At the BEEF-vdW level, cubic CdCsCl3 shows a V/N of 31.2 A^3/atom. Experiment gives it a volume of 28.12 Å³/atom (diffraction).

According to MACE-MPA-0 (machine-learned potential), SrInGaSe4 (space group I222) has an incompressibility of 28 GPa.